Computed values

MoP2(100) surface (Cmc2_1, #36), 9.4 Å film by SevenNet-l3i5 (machine-learned potential) -> surface energy per unit area 1.58 J m-2
B1 NaCl by GGA-PBEsol -> computed bandgap 5.02 eV [measured: band gap 9.0 eV]